{"compound": "CuAl3P2Se2", "space_group": "P-4m2, tetragonal", "method": "r2SCAN+rVV10", "ΔHf [eV per atom]": -0.73}
{"compound": "SiTe2", "space_group": "Pna21, orthorhombic", "method": "DFT (r2SCAN)", "ΔHf [eV per atom]": -0.07}
{"compound": "TaC", "space_group": "P63/mmc, hexagonal", "method": "DFT (r2SCAN)", "ΔHf [eV per atom]": -0.68, "experiment": "TaC (NaCl type, Fm-3m): formation enthalpy = -34.2 kcal/mol (298 K)"}
{"compound": "HfN", "space_group": "P63/mmc, hexagonal", "system": "spin polarization neglected", "method": "DFT (r2SCAN)", "ΔHf [eV per atom]": -1.95, "experiment": "HfN (Fm-3m): formation enthalpy = -1.938 eV/atom (298 K)"}
{"compound": "La2AlI3", "space_group": "P-6m2", "method": "DFT (r2SCAN)", "ΔHf [eV per atom]": -1.39}
{"compound": "Mo8O15N", "space_group": "P1", "method": "DFT (r2SCAN)", "ΔHf [eV per atom]": -1.99}
{"compound": "Zr2N", "space_group": "P42/mnm, tetragonal", "method": "DFT (r2SCAN)", "ΔHf [eV per atom]": -1.38}
{"compound": "Tl2ZrTa2WO11", "space_group": "P-1", "method": "DFT (r2SCAN)", "ΔHf [eV per atom]": -2.65}
{"compound": "LiTiPdIn", "space_group": "F-43m, cubic", "method": "DFT (r2SCAN)", "ΔHf [eV per atom]": -0.52}
{"compound": "SiSe", "space_group": "C2/m, monoclinic", "method": "r2SCANh", "ΔHf [eV per atom]": -0.32}
{"compound": "β-MgPd3", "space_group": "Pm-3m", "method": "DFT (r2SCAN)", "ΔHf [eV per atom]": -0.47}
{"compound": "PbHfCl6", "space_group": "P42/m", "method": "r2SCAN+rVV10", "ΔHf [eV per atom]": -1.91}
{"compound": "LaSb9As", "space_group": "P4/nmm, tetragonal", "method": "r2SCAN+rVV10", "ΔHf [eV per atom]": -0.26}
{"compound": "MgHgAuAlO4", "space_group": "P2/m, monoclinic", "method": "r2SCAN+rVV10", "ΔHf [eV per atom]": -1.98}
{"compound": "1T-NbS2", "method": "rev-vdW-DF2", "ΔHf [eV per atom]": -1.11, "experiment": "NbS2 (phase not stated): formation enthalpy = -356 kJ/mol, or -1.23 eV/atom (298.15 K)"}
{"compound": "TaCu3Po4", "space_group": "P-42m", "method": "DFT (r2SCAN)", "ΔHf [eV per atom]": -0.01}
{"compound": "Sn3Ge", "space_group": "I-42d", "method": "DFT (r2SCAN)", "ΔHf [eV per atom]": 0.02}
{"compound": "YPtSb", "space_group": "F-43m, cubic", "method": "HSEsol", "ΔHf [eV per atom]": -1.45}
{"compound": "Fr4SeCl2", "space_group": "Cmmm, orthorhombic", "method": "r2SCAN+rVV10", "ΔHf [eV per atom]": -1.72}
{"compound": "ZrGe2O6", "space_group": "P-31m", "method": "DFT (r2SCAN)", "ΔHf [eV per atom]": -2.44}
{"compound": "Cs3LiZnSe2I2", "space_group": "I-4m2, tetragonal", "method": "DFT (r2SCAN)", "ΔHf [eV per atom]": -1.48}
{"compound": "TlLaSe2", "space_group": "Fd-3m, cubic", "method": "r2SCAN+rVV10", "ΔHf [eV per atom]": -1.63}
{"compound": "Cs2SnTe4", "space_group": "Pnma, orthorhombic", "method": "r2SCAN+rVV10", "ΔHf [eV per atom]": -0.78}
{"compound": "Sr3Al2P4", "space_group": "C2/c", "method": "r2SCAN+rVV10", "ΔHf [eV per atom]": -1.19}